ordered Hf0.2Ti0.8N in R-3m | PET-OMAD-S (machine-learned potential) | C44 197.2 GPa
ordered Ta0.5Nb0.5N in P3m1 | MACE-MPA-0 (machine-learned potential) | C44 42.03 GPa
wurtzite InAs in P63mc | PBE (remark: doubtful) | C44 20.26 GPa | Poisson's ratio (Hill) 0.289 | calculated Vickers hardness (empirical relation) 3.591 GPa | isotropic aggregate V_P 3.882 km/s | isotropic aggregate V_S 2.115 km/s | θ_D from the mean sound velocity 227.0 K [measured: InAs (F-43m): Poisson's ratio = 0.3, longitudinal speed of sound = 4.2 km/s, transverse speed of sound = 2.35 km/s, Debye temperature = 249 K (bulk value); InAs (zincblende, F-43m): Knoop hardness = 374 kgf/mm² (25 g load)]
face-centered cubic Au | PBE | C44 26.38 GPa | Poisson's ratio (Hill) 0.437 | isotropic aggregate V_P 3.010 km/s | isotropic aggregate V_S 1.005 km/s | θ_D from the mean sound velocity 130.1 K [measured: C44 = 43.6 GPa (single crystal, 298 K), Poisson's ratio = 0.42 (fcc), longitudinal speed of sound = 3240 m/s (293 K, hard drawn), transverse speed of sound = 1200 m/s (293 K, hard drawn), Debye temperature = 165 K (low-temperature value)]
matlockite-type BaFCl in P4/nmm | PET-OMat-S (machine-learned potential) | C44 17.34 GPa | Poisson's ratio (Hill) 0.306 | isotropic aggregate V_P 3.843 km/s | isotropic aggregate V_S 2.033 km/s | θ_D from the mean sound velocity 233.5 K [measured: C44 = 20.4 GPa (sound velocities)]
TaV4N5 in P-6m2 | PET-OMat-S (machine-learned potential) | C44 208.0 GPa
ZnSnO3 in R-3, on the lattice of ZnGeO3 | MACE-MPA-0 (machine-learned potential) | C44 59.12 GPa
BiSbSe2Te in R3m | PET-OMat-S+D3(BJ) (machine-learned potential) | C44 23.55 GPa
Hf2GeSiO8 in I-4 | MACE-MPA-0 (machine-learned potential) | C44 76.52 GPa | Poisson's ratio (Hill) 0.311 | isotropic aggregate V_P 6.669 km/s | isotropic aggregate V_S 3.493 km/s | θ_D from the mean sound velocity 535.5 K
ZnGeN2 in P3m1, lattice parameters set to ZnSiN2 values | CHGNet 0.3.0 (machine-learned potential) | C44 17.68 GPa | Poisson's ratio (Hill) 0.442 | isotropic aggregate V_P 6.492 km/s | isotropic aggregate V_S 2.101 km/s | θ_D from the mean sound velocity 322.1 K
face-centered cubic Ag | PBE | C44 41.45 GPa | Poisson's ratio (Hill) 0.365 | isotropic aggregate V_P 3.577 km/s | isotropic aggregate V_S 1.649 km/s | θ_D from the mean sound velocity 211.9 K [measured: C44 = 45.5 GPa (single crystal, 298 K), Poisson's ratio = 0.37 (fcc, annealed), longitudinal speed of sound = 3.65 km/s (polycrystal, 295 K), transverse speed of sound = 1.69 km/s (fcc), Debye temperature = 215 K (fcc)]
ordered MnSe0.5Te0.5 in P-6m2 | MACE-MPA-0 (machine-learned potential) (remark: not the ground state) | C44 28.00 GPa | Poisson's ratio (Hill) 0.276 | isotropic aggregate V_P 3.585 km/s | isotropic aggregate V_S 1.996 km/s | θ_D from the mean sound velocity 236.9 K
ordered In0.8Ga0.2N in R3m | PET-MAD-S 1.6+D3(BJ) (machine-learned potential) | C44 48.23 GPa | Poisson's ratio (Hill) 0.328 | calculated Vickers hardness (empirical relation) 8.706 GPa | isotropic aggregate V_P 5.752 km/s | isotropic aggregate V_S 2.910 km/s | θ_D from the mean sound velocity 397.3 K
TiTa5C6 in P-3m1 | PET-OMAD-S (machine-learned potential) | C44 207.6 GPa | Poisson's ratio (Hill) 0.268 | isotropic aggregate V_P 6.206 km/s | isotropic aggregate V_S 3.494 km/s | θ_D from the mean sound velocity 523.9 K
TaTiCrC in P-3m1 | PET-OMat-S (machine-learned potential) | C44 38.65 GPa | Poisson's ratio (Hill) 0.370 | isotropic aggregate V_P 5.530 km/s | isotropic aggregate V_S 2.513 km/s | θ_D from the mean sound velocity 354.2 K
Pb2GaNbO6 in P4/mmm | MACE-MPA-0 (machine-learned potential) | C44 65.20 GPa | Poisson's ratio (Hill) 0.301 | isotropic aggregate V_P 5.526 km/s | isotropic aggregate V_S 2.947 km/s | θ_D from the mean sound velocity 414.7 K